compound & space group & case & method & remark & result & experimental value \\
\hline
trigonal VTiSiC$_{3}$ & P3m1 & - & vdW-DF2 & - & N(E) within ~0.2 eV of E$_{F}$ 0.494 states/eV per atom & - \\
hexagonal intermetallic RhSn & P6$_{3}$/mmc & - & SG4 & - & N(E) within ~0.2 eV of E$_{F}$ 0.375 states/eV per atom; average Fermi velocity 7.775 10⁵ m/s & - \\
tetragonal barium manganese germanide BaMnGe & P4/nmm & - & LDA+SOC & - & N(E) within ~0.2 eV of E$_{F}$ 0.909 states/eV per atom; highest spin moment of any atom 2.200 μB; magnitude of the largest atomic orbital magnetic moment 0.030 μB & ordered moment 3.7 μB (for Mn, by neutron diffraction) \\
Eu2GaAl & R3m & - & HSE06+D3(BJ) & - & N(E) within ~0.2 eV of E$_{F}$ 0.367 states/eV per atom; spin polarisation near the Fermi level -20.01 %; highest spin moment of any atom 7.170 μB & - \\
ZrTiTe4 & P2/m & - & HSE06+D3(BJ) & doubtful & N(E) within ~0.2 eV of E$_{F}$ 0.250 states/eV per atom & - \\
orthorhombic intermetallic Pd$_{2}$Au & Immm & - & BLYP & - & N(E) within ~0.2 eV of E$_{F}$ 1.658 states/eV per atom; average Fermi velocity 2.280 10⁵ m/s; total energy with respect to the I4/mmm structure 1.73 meV/atom & - \\
hexagonal lanthanum zirconium silicide LaZrSi$_{3}$ & P6$_{3}$/mmc & constrained to the LaTaSi$_{3}$ lattice & PBEsol & - & N(E) within ~0.2 eV of E$_{F}$ 0.258 states/eV per atom & - \\
tetragonal intermetallic Cu$_{8}$Al & I4/mmm & - & vdW-DF-cx & - & N(E) within ~0.2 eV of E$_{F}$ 0.302 states/eV per atom & - \\
W5Mo4 & I4/mmm & -3% biaxial strain in the (100) plane & r²SCAN & - & N(E) within ~0.2 eV of E$_{F}$ 0.483 states/eV per atom; strain-induced change in total energy 55.70 meV/atom; mean in-plane stress (negative in compression) -19.28 GPa & - \\
rhombohedral Ti$_{2}$CAs & R-3m & - & HSE03 & - & N(E) within ~0.2 eV of E$_{F}$ 0.486 states/eV per atom; average Fermi velocity 4.333 10⁵ m/s & - \\
trigonal silver copper bromide AgCuBr$_{6}$ & P312 & - & AM05+U & doubtful: it relaxed to a cell whose proportions differ from the given one's by over 8% & N(E) within ~0.2 eV of E$_{F}$ 1.080 states/eV per atom & - \\
cubic intermetallic Ta$_{3}$W$_{5}$ & Im-3m & - & r²SCAN & - & N(E) within ~0.2 eV of E$_{F}$ 0.501 states/eV per atom & - \\